Simulation summary

Formula	Space group	System	Method	Remark	Result	lab value
ScHf3Al12	P4mm	In substituting for Al (site 7 of 8), 1 in 24	r²SCAN	-	DOS within ~0.4 eV of EF 0.262 states/eV per atom	-
AuAg3	-	(111) film, about 10 Å thick, with Zn for the outermost Ag	GGA-PBE	doubtful	DOS within ~0.2 eV of EF 0.333 states/eV per atom	-
ordered In0.5Ga0.5S	R3m	-	r2SCAN+D3(BJ)	-	calculated band-gap energy 1.49 eV	-
Ga2InAlS6	R3	-	PBE+D3(BJ)	-	electron effective mass m* 0.11 m₀	-
(010)-oriented NbTa2C3 surface	Immm	9.0 Å thick film	GGA-PBE	-	WF 3.51 eV	-
CaCo2As2	I4/mmm	(101) surface, 11.2 Å film	GGA-PBE	-	net magnetization 0.08 Bohr magnetons per atom	-
Li5LaSi4	P4/m	-	GGA-PBE	doubtful	DOS within ~0.4 eV of EF 0.365 states/eV per atom	-
Bi2Sb2Te3Se3	-	2D sheet	LAK	doubtful: it includes the strain energy of another functional's geometry	enthalpy of mixing from the two-dimensional end members BiSbTe3 and BiSbSe3 of the same structure type 15.00 meV per atom	-
Mo2AsP	Pmn21	-	GGA-PBE	without LO-TO splitting	highest optical phonon frequency at Γ 383 cm⁻¹	-
Ti2CSn MAX phase	-	neutral titanium vacancy (VTi), 32 atoms per supercell	GGA-PBE	-	average outward movement of the atoms coordinating the defect site 0.090 Å; max. displacement of host atoms 0.090 Å	-
ordered Sb2Se1.5S1.5	Pmn21	2D sheet, 2 ML	HSE06@PBE	-	calculated band-gap energy 1.40 eV	Sb2Se1.5S1.5 (alloy, Pnma): band gap = 1.33 eV (nanostructure, optical absorption)
B2NP	R3m	(11-20) surface, 8.7 Å film	GGA-PBE	-	mean nearest-neighbour (NN) spacing 1.637 Å; height difference between the highest and lowest nuclei in the film 8.136 Å; shortest interatomic distance d_min 1.485 Å	-
YNbO4 (yttrium orthoniobate)	P21	neutral niobium vacancy (VNb), 24 atoms per supercell	SCAN	-	total magnetization of the cell 2.997 Bohr magnetons; largest single-site spin moment (m_max) 0.605 Bohr magnetons	-
(11-20)-oriented Al2InScN4 surface	P3m1	6.6 Å thick film	B3LYP	-	calculated minimum direct energy gap 2.924 eV	-
(100)-oriented Al2InAs2Sb surface	Imm2	6.3 Å thick film	GGA-PBEsol	-	surface energy 0.66 J m⁻²	-
Pd4Y3	R-3	nickel substitutional on palladium (NiPd) (site 2 of 3), 1 out of 16	r²SCAN	-	length of lattice vector a 13.21 Å; unit-cell edge length c 5.700 Å; avg. dopant–NN distance (8 neighbors) 2.883 Å; relative variation of the volume per atom -0.568 %	-
Si6Sn3GeC2	P3	-	GGA-PBEsol	-	reciprocal of the direction-averaged inverse hole effective mass 0.339 m₀; VRH shear modulus G 59.27 GPa; isotropic Young's modulus in the Voigt–Reuss–Hill (VRH) scheme 147.5 GPa; max. Γ phonon freq. (computed cell) 771.0 cm⁻¹; mixing enthalpy with respect to P31m Si2SnGe and P31m Si2SnC -55.44 meV per atom; Poisson's ratio (Voigt–Reuss–Hill average) 0.244	-
SnSiGeO6	P1	-	rigid-ion Morse (force field)	-	VRH shear modulus G 13.02 GPa; isotropic Young's modulus in the Voigt–Reuss–Hill (VRH) scheme 29.66 GPa; max. Γ phonon freq. (computed cell) 1004 cm⁻¹; mixing enthalpy with respect to C2 SnGe2O6 and C2 SnSi2O6 4.672 meV per atom; Poisson's ratio (Voigt–Reuss–Hill average) 0.139; longitudinal acoustic velocity (polycrystalline average) 2.945 km s⁻¹	-
(010)-oriented SrBa2Si6 surface	C2/m	8.0 Å thick film	LDA	-	WF 3.18 eV	-
ordered Cd0.5Zn0.5O	Pmm2	neutral zinc vacancy (VZn), +1% biaxial epitaxial strain on (100) (ordered-phase indexing), 32-atom simulation cell	r²SCAN	-	total magnetization of the cell 1.938 Bohr magnetons; largest single-site spin moment (m_max) 0.240 Bohr magnetons	-
(10-10)-oriented AgYMg surface	P-62m	19.6 Å thick film	optB88-vdW	-	WF 2.72 eV	-
AgAl	P2/m	(100) surface, 3.7 Å film	PBEsol+D3(BJ)	-	DOS within ~0.2 eV of EF 0.306 states/eV per atom	-
BiSeI	Pnma	(010) surface, 8.4 Å film	HSEsol	-	calculated band-gap energy 2.59 eV	bulk BiSeI (Pnma): optical gap = 1.28 eV (optical absorption)
MgSb2O6 (magnesium antimonate)	P42/mnm	(100)-oriented surface, 9.5 Å thick film	PET-OMat-S+D3(BJ) (machine-learned potential)	-	surface energy 1.54 J m⁻²	-